Simulation summary

compound  space group  system  expt.  method  volume [Å³/atom]
Ir  -  biaxially strained by -1.5% in the (001) plane  unstrained Ir (Fm-3m): volume = 14.15 Å³/atom (diffraction)  PET-MAD-S 1.6 (machine-learned potential)  14.0
HfZrN2  P-6m2  -  -  WC  11.7
GaN  -  biaxially strained by +0.8% in the (11-20) plane  unstrained GaN (P63mc): volume = 11.52 Å³/atom (diffraction)  Stillinger-Weber (force field)  11.6
BAl2As3  Imm2  -  -  DFT-PBEsol  19.5
HgZnS2  P3m1  -  -  DFT-PBE  23.4
GaP  -  -  volume = 20.24 Å³/atom (diffraction)  DFT (LDA)  19.6
W  -  -  volume = 15.85 Å³/atom (diffraction)  SCAN  15.6
ScInN2  P-4m2  biaxially strained by +1% in the (001) plane  -  DFT (LDA)  14.6